DFT results

1. Hf<sub>4</sub>FeIr<sub>3</sub> in I4/mmm: GGA-PBEsol calculated band-gap energy 0.00 eV
2. NbW<sub>5</sub>Mo<sub>2</sub> in I4/mmm: HSE06 hybrid DFT calculated band-gap energy 0.00 eV
3. K<sub>2</sub>SrPbSn<sub>2</sub>O<sub>7</sub> in P3: HSE06 hybrid DFT calculated band-gap energy 4.24 eV
4. infinite-layer SrCuO<sub>2</sub>, +1.5% strain along [001], no Poisson relaxation: PBEsol+DMFT calculated band-gap energy 0.00 eV; vs experimental value: unstrained SrCuO2 (Cmcm): band gap = 1.42 eV (single crystal, 300 K, polarized absorption)
5. hexaindium heptasulfide in P2<sub>1</sub>/m, +1.6% strain along [010], no Poisson relaxation: HSE06 hybrid DFT calculated band-gap energy 0.88 eV; vs experimental value: unstrained In6S7 (P21/m): band gap = 0.64 eV (single crystal, electrical conductivity and Hall coefficient against temperature)
6. ScTi<sub>2</sub>VO<sub>6</sub> in R3, 62% unlike-species pairs, R3 ordering: r2SCAN meta-GGA calculated band-gap energy 0.00 eV
7. C<sub>7</sub>H<sub>8</sub>S in P2<sub>1</sub>: HSE06+D3(BJ) calculated band-gap energy 4.67 eV
8. C<sub>4</sub>H<sub>10</sub>N<sub>4</sub>Te<sub>2</sub> in P-1, external pressure of 4 GPa: CAM-B3LYP calculated band-gap energy 5.82 eV
9. zinc(II) oxide in R3m: r2SCAN meta-GGA calculated band-gap energy 1.18 eV; vs experimental value: ZnO (phase not stated): band gap = 3.44 eV (4 K, direct)
10. Ti<sub>2</sub>Nb<sub>3</sub>Ru<sub>5</sub> in P4/mmm, shear strain of +4.5% between the [001] and [110] directions: HSE06 hybrid DFT calculated band-gap energy 0.00 eV
11. ordered Ti<sub>5</sub>Ta<sub>0.5</sub>Nb<sub>0.5</sub> in C2/m, +3.6% biaxial strain parallel to (001), zero out-of-plane strain: HSE06 hybrid DFT calculated band-gap energy 0.00 eV
12. Pd<sub>3</sub>Cu<sub>2</sub> in R-3m: HSE06 hybrid DFT calculated band-gap energy 0.00 eV